Calculations on barium yttrium oxide (Pnma) with r²SCAN yield a theoretical band gap of 3.86 eV.
Calculations on Nb36N37 (P-6m2) (without spin polarization) with r²SCAN yield a volume of 10.7 Å³ per atom.
Calculations on GdNaCs2Br6 (Fm-3m) with an estimate of Ce³⁺'s light (r2SCAN+U ΔSCF and a learned potential's force constants) yield an estimated Stokes shift of Ce³⁺ of 0.09 eV and an estimated width of each of Ce³⁺'s two emission bands at 300 K of 118 meV.
With r²SCAN, we obtain for a neutral indium vacancy (VIn) in InGd3Si (I4/mcm) a change of the net moment by a vacancy of 1.26 μB.
Calculations on the (010) surface of Sr2P2Se6 (P21/c) with r²SCAN yield a surface energy of 0.34 J/m².
With DD-r2SCANH with spin-orbit coupling, we obtain for Sc2MoO6 (P42/mnm) a theoretical band gap of 3.46 eV.
With r²SCAN, we obtain for the (02-21) AlFe4Si3 surface (R3) a surface energy of 2.09 J/m².
With a learned potential, harmonic, on a structure that the potential relaxed and DFT didn't, we obtain for SnCa48Ge7O64 (Fm-3m) a lowest optical phonon at Γ (negative if imaginary) by a learned potential of 108 cm⁻¹, a highest phonon at Γ without the LO shift by a learned potential of 594 cm⁻¹, a lowest phonon among the waves that double the cell (negative if imaginary) by a learned potential of 77 cm⁻¹, a most imaginary phonon (negative, or 0 if there is none) by a learned potential of 0 cm⁻¹, a top of the phonon spectrum by a learned potential of 632 cm⁻¹ and a mean phonon frequency by a learned potential of 331 cm⁻¹.
Calculations on Co5Fe6Mn (Cmmm) with r²SCAN yield an energy of formation of -0.14 eV per atom.
Calculations on the (001) surface of LiCd2InSe4 (Cm) with r²SCAN yield a surface energy of 0.32 J/m².
Calculations on interstitial Na in Zr4N3 (C2/m) with r²SCAN yield a voltage for one added Na atom of -6.31 V, a volume that one added Na atom takes up of 13.7 Å³ and a change of the cell's net moment with one Na atom added of 0.00 μB.
With r²SCAN, we obtain for Ga3Re (P4_2/mnm) a theoretical band gap of 0.00 eV.
Calculations on fluorine at an interstitial site (F_i) in SnGaCo (F-43m) with r²SCAN yield a volume that one added F atom takes up of 21.8 Å³ and a change of the cell's net moment with one F atom added of 0.66 μB.
Calculations on Y2(CN2)3 (C2/m) with r²SCAN yield a volume of 12.8 Å³ per atom.
With r2SCAN+rVV10, we obtain for NiU2Sb4 (P-4m2) an energy of formation of -0.57 eV per atom.
With r²SCAN, we obtain for Ta8Sn (Immm) an energy of formation of -0.02 eV per atom.
With r2SCAN+rVV10, against HSE06's band edges, we obtain for a substitutional bismuth impurity at the tellurium site (BiTe) in Ga3AsTe2Se (Cm) a defect's donor level, below the conduction-band bottom of 1.15 eV, a defect's acceptor level, above the valence-band top of 0.33 eV and a defect's deepest level, from the nearer band edge of 0.33 eV.
With r²SCAN, we obtain for Ba3MoN3 (P63/m) a shear modulus of 21 GPa and a Young's modulus of 54 GPa.
Calculations on Sr2SeBr2 (P-3m1) with an optimally tuned hybrid (PBE-based, with a spin-orbit correction) yield a theoretical excess of the least direct gap over the band gap, by the optimally tuned hybrid of 0.36 eV.
With HSE, we obtain for La4O4Se3 (Amm2) a theoretical band gap of 2.40 eV. Experiment gives La4O4Se3 (Amm2) a band gap of 1.89 eV (diffuse reflectance).
Calculations on La2SiO4Se (Pbcm) with HSE yield a volume of 16.1 Å³ per atom.
With r²SCAN, we obtain for the (110) Zr6O surface (P222_1) a surface energy of 1.81 J/m².
Calculations on SnIn2ZnO6 (R3) with G0W0 from r2SCAN (with r2SCAN's spin-orbit coupling added) yield a theoretical least direct gap by G0W0 with spin-orbit coupling of 3.36 eV and a theoretical excess of the least direct gap over the band gap by G0W0 with spin-orbit coupling of 0.05 eV.
Calculations on TcTi2Si6 (C222) with r²SCAN yield a volume of 13.5 Å³ per atom.